Q: What does PBE+D3(BJ) give for the (11-20) surface of Li4CdP2 [R-3m] (10.9 Å film)?
A: The computed smallest direct gap is 0.969 eV.

Q: What does HSE give for the (10-10) surface of wurtzite InAs [P63mc] (11.3 Å film)?
A: The computed smallest direct gap is 1.107 eV.
In experiments on InAs (wurtzite, P63mc), the band gap is 0.44 eV (nanostructure, 300 K, polarized photocurrent spectroscopy).

Task: estimate the GGA-PBEsol result for the (11-20) face of Zn4SSe2Te [P3m1, #156] (6.1 Å slab).
Answer: computed smallest direct gap 2.120 eV

Task: estimate the GGA-PBE result for a slab model of the (001) surface of TaInO4 (roughly 8 angstroms thick).
Answer: computed smallest direct gap 2.648 eV

Q: What does MS2 give for CuPt-ordered GaAlAs2 [R3m]?
A: The computed smallest direct gap is 1.090 eV.

Q: What does PBE0+D3(BJ)-ATM give for GaS [R-3m, #166]?
A: The computed smallest direct gap is 3.126 eV.
As measured, GaS (3-layer polytype, R-3m) has a band gap of 2.55 eV (film, room-temperature photoluminescence).

Task: estimate the PBE+D3(BJ) result for a sheet of 6H-CdI2 [P3m1] (3 layers).
Answer: computed smallest direct gap 2.463 eV
In the lab, CdI2 (P63mc) shows a smallest direct gap of 3.8 eV (at an unstated temperature, by optical reflectivity, on a single crystal).

Q: What does HSE06@PBE give for a two-dimensional structure of BP [P-6m2, #187] (N = 3 layers)?
A: The computed smallest direct gap is 1.231 eV.
As measured, BP (F-43m) has a smallest direct gap of 4.25 eV (film, photo- and electroreflectance).

Q: What does HSEsol give for the (010) face of AlGa2As2Sb [Imm2, #44] (6.2 Å slab)?
A: The computed smallest direct gap is 1.053 eV.

Task: estimate the GGA-PBEsol result for the (100) face of KC [Immm, #71] (7.0 Å slab).
Answer: computed smallest direct gap 3.139 eV

Task: estimate the HSE result for the (11-20) face of O3-type CoNaO2 (10.1 Å slab).
Answer: computed smallest direct gap 2.600 eV

Task: estimate the PBE+D3(BJ) result for a two-dimensional structure of WSTe [R3m, #160] (N = 2 layers).
Answer: computed smallest direct gap 0.596 eV

Task: estimate the HSE result for a two-dimensional structure of InCuTe2 [P-4m2, #115] (N = 2 layers).
Answer: computed smallest direct gap 1.281 eV
Experimentally, bulk InCuTe2 (chalcopyrite, I-42d) has a band gap of 0.95 eV (298 K).

Task: estimate the GGA-PBEsol result for the (11-20) face of ilmenite-type NbLiO3 (7.8 Å slab).
Answer: computed smallest direct gap 3.820 eV
When bulk NbLiO3 (R3c) is measured, the smallest direct gap is 4.0 eV (single crystal, 298 K, direct transition).

Task: estimate the PBE+D4 result for the (11-20) face of CuSi2P3 [P3m1, #156] (3.7 Å slab).
Answer: computed smallest direct gap 0.952 eV

Task: estimate the GGA-PBE result for GaScN2 [P3m1, #156].
Answer: computed smallest direct gap 2.279 eV

Task: estimate the PBE+D3(BJ) result for a two-dimensional structure of Sb2Te3 [Pnma, #62] (N = 3 layers).
Answer: computed smallest direct gap 0.516 eV

Task: estimate the HSEsol result for byströmite (MgSb2O6).
Answer: computed smallest direct gap 3.055 eV
In experiments on it, the band gap is 4.05 eV (powder, UV-vis diffuse reflectance).

Q: What does GGA-PBE give for the (11-20) face of Y2O2Se [P-3m1, #164] (5.8 Å slab)?
A: The computed smallest direct gap is 1.773 eV.

Task: estimate the HSE06@PBE result for the (110) face of thortveitite-type Mg2As2O7 (10.3 Å slab) (remark: doubtful: differences from other cells or methods may come from unequal k-meshes, smearings or other settings).
Answer: computed smallest direct gap 5.114 eV

Task: estimate the PBE+D3(BJ) result for Sn2S3Se [Imm2].
Answer: computed smallest direct gap 0.678 eV

Task: estimate the GGA-PBEsol result for the (110) face of sphalerite-type CdSe (4.3 Å slab).
Answer: computed smallest direct gap 1.874 eV
Experiment gives bulk CdSe (sphalerite, F-43m) a band gap of 1.7 eV (300 K, direct).

Q: What does PBE+D3(BJ) give for the (100) face of Ca2SrF6 [I4/mmm, #139] (3.9 Å slab)?
A: The computed smallest direct gap is 6.034 eV.

Q: What does GGA-PBEsol give for the (11-20) face of AlGaNAs [P3m1, #156] (5.4 Å slab)?
A: The computed smallest direct gap is 0.769 eV.

Q: What does HSE give for the (11-20) face of GaInP2 [P3m1, #156] (10.0 Å slab)?
A: The computed smallest direct gap is 2.291 eV.
As measured, bulk GaInP2 (alloy, F-43m) has a band gap of 1.9 eV (295 K).

Task: estimate the HSE06@PBE result for the (100) face of t-HfO2 (3.6 Å slab).
Answer: computed smallest direct gap 5.731 eV
Experiment gives bulk HfO2 (phase not stated) a smallest direct gap of 5.9 eV.

Task: estimate the PBE0@PBE result for the (10-10) face of hexagonal ZnS (10.0 Å slab).
Answer: computed smallest direct gap 4.092 eV
When bulk ZnS (P63mc) is measured, the band gap is 3.87 eV.

Q: What does HSE06@PBE give for a slab model of the (111) surface of Rb2S (≈9 Å thick, Rb → Na substitution at the outermost Rb sites)?
A: The computed smallest direct gap is 2.707 eV.

Q: What does PBE0@PBE give for the (010) face of Ge2N2O [Cmc21, #36] (11.6 Å slab)?
A: The computed smallest direct gap is 3.800 eV.

Task: estimate the BLYP result for the (100) face of NbTaMgO6 [P-421m, #113] (9.5 Å slab).
Answer: computed smallest direct gap 2.831 eV

Task: estimate the GGA-PBE result for InGa2P3 [Imm2].
Answer: computed smallest direct gap 1.340 eV

Q: What does PBE0@PBE give for LaNbO4 [I41/a]?
A: The computed smallest direct gap is 7.012 eV.
In experiments on LaNbO4 (monoclinic fergusonite, C2/c), the band gap is 4.35 eV (powder, UV-vis diffuse reflectance).